* ZnCu (space group R-3m): PBEsol volume 12.4 Å³/atom; vs measured: ZnCu (Pm-3m): volume 12.77 Å³/atom (diffraction)
* GeSi3 (space group P2/m): PBE volume 21.2 Å³/atom
* zinc metastannate (space group C2/m): PBE volume 12.7 Å³/atom
* Ge2SSe (space group Pmc21): rev-vdW-DF2 volume 22.3 Å³/atom
* Rh (space group Fm-3m): LAK volume 14.5 Å³/atom; vs measured: volume 13.75 Å³/atom (diffraction)
* Hf2Si2SeS (space group P4mm): PET-OMAD-S (machine-learned potential) volume 16.9 Å³/atom
* Pd3P (space group Pnma): MACE-MPA-0 (machine-learned potential) volume 15.0 Å³/atom; vs measured: volume 14.35 Å³/atom (diffraction)
* M'-yttrium tantalate (space group P2/c): SevenNet-0 (machine-learned potential) volume 12.7 Å³/atom; vs measured: volume 12.22 Å³/atom (diffraction)
* cubic cesium lead chloride (space group Pm-3m): r²SCAN volume 36.5 Å³/atom; vs measured: volume 35.22 Å³/atom (diffraction)
* Co2CdSb2P6O24 (space group R-3): PBE volume 13.1 Å³/atom
* SnGeSi8 (space group P1): PET-OMAD-S (machine-learned potential) volume 21.4 Å³/atom
* Hf4CN3 (space group Pm-3m): optB86b-vdW volume 11.7 Å³/atom
* gamma-TiAl (space group P4/mmm): r²SCAN volume 16.1 Å³/atom
* Ni2GeSi (space group Pmn21): PBEsol volume 12.5 Å³/atom
* Al2GaIn2AsSb4 (space group C2): PBEsol volume 29.7 Å³/atom
* LaSc2S3 (space group Immm): PBE volume 20.4 Å³/atom
* 3C-silicon carbide (space group F-43m): PBE volume 10.5 Å³/atom; vs measured: volume 10.35 Å³/atom (diffraction)
* SnGeSi10 (space group Pm): MACE-MPA-0 (machine-learned potential) volume 21.8 Å³/atom
* Ga3In2P2As3 (space group Imm2): PBEsol volume 23.7 Å³/atom
* Nb4C5 (space group I4/m): PET-OMAD-S (machine-learned potential) volume 11.8 Å³/atom
* Li5Na (space group P-62m): PBEsol volume 22.8 Å³/atom
* GST124 (space group R-3m): PET-MAD-S 1.6 (machine-learned potential) volume 29.9 Å³/atom
* CrTaN2 (space group P-6): SevenNet-0 (machine-learned potential) volume 10.5 Å³/atom
* karrooite (magnesium dititanate) (space group Cmcm): MACE-MPA-0 (machine-learned potential) volume 11.7 Å³/atom; vs measured: volume 11.37 Å³/atom (diffraction)